compound	space group	theory	volume per atom [Å³/atom]	measured
A-type Lu2O3	P-3m1	r2SCAN	12.7	Lu2O3 (I213): volume 14.02 Å³/atom (diffraction)
TaCoPtZn	I-4m2	vdW-DF	14.8	-